Simulation summary

## CdCl2-type CoCl₂, +0.8% uniaxial strain along [11-20]
vdW-DF-C09 results
V/N: 18 A^3/atom
expt.: unstrained CoCl2 (R-3m): volume 21.09 Å³/atom (diffraction)

## MgRuSb2 (R3m)
PBE results
V/N: 25 A^3/atom

## Co₅ZnO₈ (F4̄3m)
PBE+U results
V/N: 10 A^3/atom

## Hf₃GeO₈ (Pmm2)
PET-OMAD-S+D3(BJ) (machine-learned potential) results
V/N: 11 A^3/atom